First-principles data

Calculations on Ru2GaBi in P21 with DFT (PBEsol) yield a volume of 16.4 Å3/atom. Calculations on SrAl2NbO6 in I-42m with r2SCAN meta-GGA yield a volume of 10.0 Å3/atom. Calculations on TaTi3Si2Ge2 in Pmmm (+1.5% uniaxial strain along [010]) with r2SCAN meta-GGA yield a volume of 15.7 Å3/atom. Calculations on Ge3Si3N8 in P-6 (+1.2% biaxial strain in the (0001) plane) with DFT (PBE) yield a volume of 11.8 Å3/atom. With DFT (PBEsol), we obtain for ZnCdTe2 in I-42d a volume of 31.0 Å3/atom. With SevenNet-l3i5 (machine-learned potential), we obtain for TiAl in I41/amd a volume of 16.7 Å3/atom. With SevenNet-l3i5 (machine-learned potential), we obtain for BaCa2PAs in P4mm (-0.8% biaxial strain in the (100) plane) a volume of 36.9 Å3/atom. Calculations on InGaNSb in Pmm2 with DFT-LDA yield a volume of 20.3 Å3/atom. Calculations on Mg3Be3Zn2S8 in C2/m with MACE-MPA-0 (machine-learned potential) yield a volume of 17.4 Å3/atom. Calculations on AuScSeTe in P3m1 (at 2 GPa) with DFT (PBE) yield a volume of 27.6 Å3/atom. With rev-vdW-DF2, we obtain for W2NCl8 in P-1 (-1% biaxial strain in the (001) plane) a volume of 23.9 Å3/atom. Calculations on Ni2CoAl in P3m1 (at 2.5 GPa) with EAM (force field) (remark: doubtful: it relaxed to a cell whose proportions differ from the given one's by over 8%) yield a volume of 11.8 Å3/atom. With DFT (PBE), we obtain for InGaP2 in R3m (-2% biaxial strain in the (0001) plane) a volume of 22.9 Å3/atom. Calculations on Laves phase KBi2 with SevenNet-0 (machine-learned potential) yield a volume of 37.0 Å3/atom. With DFT (PBE), we obtain for SrLuCuS3 in Cmcm (-1.5% biaxial strain in the (001) plane) a volume of 20.9 Å3/atom. Experiment gives unstrained SrLuCuS3 (Cmcm) a volume of 21.15 Å³/atom (298 K, diffraction). Calculations on CaMg2Sb2 in P-3m1 with MACE-MPA-0 (machine-learned potential) yield a volume of 28.9 Å3/atom. Measurements on it find a volume of 28.51 Å³/atom (diffraction).